Formula & Symmetry & System & measured & Method & Remark & Result \\
\hline
monoclinic Mg8 S3 Se2 Te3 & Pm & - & - & MACE-MPA-0 (machine-learned potential) & without LO-TO splitting & highest zone-center phonon frequency 325 cm⁻¹ \\
Y2CH2 & I-4m2 & - & - & PET-OMAD-S (machine-learned potential) & doubtful: the cell is unstable against strain in DFT & elastic constant C11 70.70 GPa; elastic constant C12 23.12 GPa; elastic constant C13 35.18 GPa; elastic constant C33 93.26 GPa; elastic constant C44 -6.10 GPa \\
trigonal Cd2 S3 Se1 Zn2 & P3m1 & - & - & revPBE & - & hole mass (harmonic mean over directions) 0.345 m_e \\
monoclinic Au1 Fe1 O7 V2 & C2 & (001) biaxial strain, ε = +1% & - & GGA-PBE & - & volume 13 Å³ per atom \\
hexagonal Al3 As3 Mn6 Zr1 & P-6m2 & - & - & LDA & - & net magnetic moment 0.8 μB per atom \\
wurtzite AlP & P63mc & - & AlP (F-43m): band gap = 2.45 eV (300 K) & GW (G0W0@PBE) & - & computed band gap 2.8 eV \\
Sr2PH & P3m1 & - & - & PET-OMat-S (machine-learned potential) & - & elastic constant C44 6.75 GPa; Poisson's ratio (Hill average) 0.303; longitudinal speed of sound in a polycrystal 3.725 km/s; transverse speed of sound in a polycrystal 1.980 km/s; elastic Debye temperature 212.1 K \\
orthorhombic Al2 As2 B1 P1 & Imm2 & - & - & GGA-PBE & - & hole mass (harmonic mean over directions) 0.254 m_e; shear modulus (Hill average) 54.49 GPa; Young's modulus (Hill average) 134.8 GPa; Poisson's ratio (Hill average) 0.237; Vickers hardness (empirical estimate) 8.228 GPa \\
rhombohedral Al2 As1 Bi1 & R3m & using the Al₂SbBi cell parameters & - & GGA-PBE & doubtful & density of states within about 0.2 eV of the Fermi level 0.043 states/eV per atom \\
paraelectric lithium metaniobate & - & (11-20) biaxial strain, ε = -1.5% & unstrained LiNbO3 (R-3c): volume = 10.29 Å³/atom (diffraction) & GGA-PBEsol & - & volume 10 Å³ per atom \\
cubic N8 Si1 Ti5 & F-43m & - & - & SevenNet-0+D3(BJ) (machine-learned potential) & - & volume 10 Å³ per atom \\
rhombohedral Au5 Bi1 & R32 & - & - & PET-OMAD-S (machine-learned potential) & - & elastic constant C11 128.2 GPa; elastic constant C12 128.1 GPa; elastic constant C13 123.9 GPa; elastic constant C33 166.4 GPa; elastic constant C44 15.43 GPa \\
tetragonal C1 Ge2 Sn3 & I-4m2 & - & - & GGA-PBE & - & computed band gap 0.0 eV \\
Ba2ZrTiO6 & Fm-3m & - & - & GGA-PBEsol & - & lattice constant a 8.166 Å; density 6.217 g/cm³; mean distance to the nearest neighbour 2.175 Å \\
orthorhombic As1 Nb2 P1 & Imm2 & (100) biaxial strain, ε = -1% & - & GGA-PBEsol & doubtful & density of states within about 0.2 eV of the Fermi level 0.166 states/eV per atom \\
orthorhombic Co3 Ru1 & Cmc2₁ & - & - & SevenNet-0 (machine-learned potential) & - & volume 12 Å³ per atom \\